Calculated properties

formula  symmetry  method  computed band gap [eV]  measured
cubic BZO  Pm-3m, No. 221  HSE06@PBE  5.04  band gap 4.8 eV (cubic perovskite, powder, UV-visible spectroscopy)